Simulation summary

formula  space group  system  method  remark  result  experimental value
InAl3As4  P3m1  -  HSE06  -  calculated Eg^dir 1.802 eV  -
Zr₂TeSe₆  No. 12  -  HSEsol  -  calculated Eg^dir 1.333 eV  -
ordered Mg₀.₅Zn₀.₅Se  No. 166  -3.6% biaxial strain in the (10-10) plane, other dimensions held  HSE06  -  calculated Eg^dir 1.603 eV  -
Au2SiS3  Cc  on the lattice of Au2GeS3  GW (G0W0 from r2SCAN)  -  calculated Eg^dir 1.823 eV  -
BaZnMgTe3  Cmcm  -  HSE06  -  calculated Eg^dir 1.086 eV  -
Li₄OBr₂  No. 139  -  HSE06  -  calculated Eg^dir 6.183 eV  -
beta-cristobalite silica  No. 122  -  HSE06  -  calculated Eg^dir 7.593 eV  SiO2 (P42/mnm): optical gap 8.75 eV (single crystal, 290 K, optical absorption threshold)
Ga₅Sb₃Se₃  No. 25  -  DD-r2SCANH  -  calculated Eg^dir 0.912 eV  -
TlHfS2Cl  P21/m  -3% uniaxial strain along [010]  OFR2  -  calculated Eg^dir 1.393 eV  -
Mg2PbSiSb4  I-4  -  HSE06  -  calculated Eg^dir 0.848 eV  -
ZrSi₅N₈  No. 166  on the lattice of ZrGe5N8  DD-RSH-CAM  -  calculated Eg^dir 2.520 eV  -
Sn2Ge2SSe3  R3m  -  HSE06  -  calculated Eg^dir 0.492 eV; harmonic average of the effective mass of holes over crystal directions 0.274 m_0  -
NaInS₂  No. 164  -  HSE06  -  calculated Eg^dir 3.099 eV  -
Bi4Te4I3Cl  Cm  -  rVV10  -  calculated Eg^dir 0.973 eV  -
Sb₂Te₃ (antimony telluride)  No. 43  -  HSE06  -  calculated Eg^dir 0.550 eV  -
RbSbF₆ (rubidium hexafluoroantimonate)  No. 148  -  HSE06  -  calculated Eg^dir 8.091 eV  -
CsAuSe2O8  P-1  -  PBE0  -  calculated Eg^dir 4.603 eV  -
Na2MoO2S2  C2/c  -  HSE12s  -  calculated Eg^dir 3.040 eV; arithmetic mean of the Voigt and Reuss shear moduli 10.02 GPa; VRH Young's modulus 25.93 GPa; Poisson's ratio (Hill) 0.294; longitudinal wave velocity of the polycrystalline aggregate 3.619 km s⁻¹; polycrystalline transverse sound velocity 1.956 km s⁻¹  -
N (nitrogen)  No. 2  at 2 GPa  GW (G0W0 from r2SCAN)  -  calculated Eg^dir 12.66 eV  N2 (Pa-3): optical gap 8.5 eV (film, 6 K, VUV absorption)
InGaB2N4  Amm2  +2.4% uniaxial strain along [010]  DD-RSH-CAM  -  calculated Eg^dir 3.462 eV  -
Pb₃SnSe₄  No. 166  -  PBEsol  doubtful: the gap is so narrow that the bands may be crossed or inverted  calculated Eg^dir 0.109 eV  -
C₂N₂ (cyanogen)  No. 61  at 2 GPa  LDA  -  calculated Eg^dir 4.301 eV  -
RbBrF6  R-3m  -  TM  -  calculated Eg^dir 3.812 eV  -
Ba₂AlNbO₆ (barium aluminum niobate)  No. 225  -1.2% uniaxial strain along [111]  PBEsol  -  calculated Eg^dir 3.036 eV  -
BaZnBO₃F  No. 174  -  TASK  -  calculated Eg^dir 6.553 eV  -
LuWN₃  No. 6  -  DD-PBE0  -  calculated Eg^dir 1.438 eV  -
Ca₃Zn₅O₈  No. 156  -  HSE06  -  calculated Eg^dir 2.682 eV  -
Cs6OTe2  P-3m1  -  SOGGA11-X  -  calculated Eg^dir 3.790 eV  -
ordered BaS₀.₂₅Se₀.₇₅  No. 65  -  B1WC  -  calculated Eg^dir 2.912 eV  -
CsCaCO₃F  No. 187  -  evGW0@r2SCAN  -  calculated Eg^dir 7.202 eV  -
ZnGeAsSb  No. 9  -  HSEsol+SOC  -  calculated Eg^dir 0.474 eV  -
ordered AlAs₀.₅Sb₀.₅  No. 160  -0.5% uniaxial strain along [11-20]  vdW-DF-cx  -  calculated Eg^dir 0.542 eV  -